{"formula": "Th2PON", "sg": "Amm2, orthorhombic", "xc": "DD-r²SCANH with spin-orbit coupling", "computed energy band gap [eV]": 1.8}
{"formula": "Sr2(CN2)F2", "sg": "P-3m1, trigonal", "xc": "HSE06", "computed energy band gap [eV]": 5.0}
{"formula": "Zr2Br3Cl3", "sg": "P-62m, hexagonal", "xc": "HSE06", "computed energy band gap [eV]": 1.0}
{"formula": "CaLu2Te2Br4", "sg": "C2/m, monoclinic", "xc": "DD-r²SCANH with spin-orbit coupling", "computed energy band gap [eV]": 3.3}
{"formula": "hexagonal Li2O2", "sg": "P63/mmc", "xc": "HSE06", "computed energy band gap [eV]": 4.7, "experimental value": "optical gap = 3.0 eV (powder, 295 K, UV/Vis diffuse reflectance)"}
{"formula": "NaAgTe", "sg": "Pnma, orthorhombic", "xc": "HSE06", "computed energy band gap [eV]": 1.2}
{"formula": "Hg2AuSbF6", "sg": "P-31m, trigonal", "xc": "r²SCAN+rVV10", "computed energy band gap [eV]": 0.0}
{"formula": "TiTc2Sb", "sg": "Fm-3m, cubic", "xc": "r2SCAN", "computed energy band gap [eV]": 0.0}